DFT-r2SCAN gives scheelite-type YVO4 (I41/a) (+2.4% biaxial strain in the (100) plane) a volume per atom of 12.1 A^3/atom. Experimentally, unstrained YVO4 (I41/amd) has a volume of 13.28 Å³/atom (diffraction).
DFT-r2SCAN predicts that B2 TiRu (uniaxial strain ε = -1.5% along [111]) (remark: doubtful: two programs disagree under PBEsol) has an optical constant n at 589 nm of 5.688 and an extinction coefficient at 193 nm of 2.890.